Task: estimate the AM05 result for wurtzite AlP(10-10) surface (10.1 Å film).
Answer: electron affinity 3.84 eV

Experimentally, Cu2O (cuprite, Pn-3m) has an electron affinity of 3.3 eV (approximate).
Task: estimate the DFT-LDA result for cuprite Cu2O(111) surface (5.0 Å film).
Answer: electron affinity 4.89 eV

Task: estimate the PBE+D3(BJ) result for a two-dimensional crystal of MoW2S6 (#8) (3 layers) (remark: doubtful).
Answer: electron affinity 4.16 eV

Q: What does DFT (PBEsol) give for HfLi2O3(010) surface (#15) (8.9 Å film)?
A: The electron affinity is 2.32 eV.

Q: What does PBE+D3(BJ) give for a sheet of SnSSe (C2/m) (2 layers)?
A: The electron affinity is 5.27 eV.

In the lab, CdS (P63mc) shows an electron affinity of 4.5 eV (approximate value).
Task: estimate the DFT (PBE) result for zincblende CdS(110) surface (14.5 Å film).
Answer: electron affinity 4.56 eV

Task: estimate the HSE06@PBE result for AlGa2As3(100) surface (#44) (10.0 Å film).
Answer: electron affinity 4.04 eV

Task: estimate the rVV10 result for a sheet of SnGeF4 (P21) (1 layer).
Answer: electron affinity 2.56 eV

Experimentally, Si3N4 (amorphous) has an electron affinity of 2 eV.
Q: What does DFT (PBE) give for β-Si3N4(0001) surface (5.8 Å film)?
A: The electron affinity is 3.82 eV.

Q: What does DFT (PBEsol) give for α-quartz GeO2(0001) surface (#152) (9.5 Å film)?
A: The electron affinity is 4.72 eV.

Task: estimate the PBE+D3(BJ) result for a two-dimensional crystal of GaInSeTe (#160) (3 layers) (remark: doubtful).
Answer: electron affinity 4.56 eV

Q: What does DFT (PBE) give for a two-dimensional crystal of 1T-HfSe2 (3 layers)?
A: The electron affinity is 5.06 eV.

When the (10-10) surface of GaN (P63mc) is measured, the electron affinity is 4.06 eV ((10-10) face, scanning tunnelling spectroscopy in vacuum).
Q: What does revPBE+D3(BJ) give for wurtzite GaN(10-10) surface (8.3 Å film)?
A: The electron affinity is 3.60 eV.

Measurements on GeSe (Pnma) find an electron affinity of 4.27 eV (ionisation energy less the band gap).
Task: estimate the DFT-LDA result for rhombohedral GeSe(11-20) surface (#160) (9.8 Å film).
Answer: electron affinity 4.38 eV

Task: estimate the r2SCAN meta-GGA result for the (11-20) surface of In5P3As2 (R3m) (6.4 Å film).
Answer: electron affinity 4.43 eV

As measured, InCuSe2 (chalcopyrite, I-42d) has an electron affinity of 4.58 eV (300 K).
Q: What does DFT (PBEsol) give for InCuSe2(11-20) surface (#160) (4.1 Å film)?
A: The electron affinity is 4.04 eV.

Q: What does PBE+D3 give for MgGaInO4(11-20) surface (#160) (8.3 Å film)?
A: The electron affinity is 3.98 eV.

As measured, GaSe (phase not stated) has an electron affinity of 3.35 eV.
Task: estimate the DFT-LDA result for a two-dimensional crystal of delta-GaSe (#186) (3 layers).
Answer: electron affinity 4.50 eV

Task: estimate the LAK result for ordered Sn0.5Ge0.5Te(010) surface (#8) (6.4 Å film).
Answer: electron affinity 4.04 eV

In the lab, SnS (Pnma) shows an electron affinity of 3.65 eV (single crystal, 300 K, XPS and IPES).
Q: What does HSE06@PBE give for α-SnS(010) surface (#62) (8.1 Å film)?
A: The electron affinity is 3.86 eV.

Task: estimate the DFT (PBE) result for ordered Hf0.5Zr0.5O2(001) surface (#4) (5.3 Å film).
Answer: electron affinity 1.73 eV

Experimentally, Ta2O5 (phase not stated) has an electron affinity of 3.3 eV.
Task: estimate the PW91 result for the (010) surface of Ta2O5 (Cmmm) (19.7 Å film).
Answer: electron affinity 4.74 eV

Q: What does DFT (PBE) give for ordered Mg0.5Zn0.5O(11-20) surface (#166) (6.1 Å film)?
A: The electron affinity is 4.13 eV.

Q: What does r²SCAN+rVV10 give for ordered In0.5Ga0.5As(11-20) surface (#156) (10.4 Å film)?
A: The electron affinity is 3.98 eV.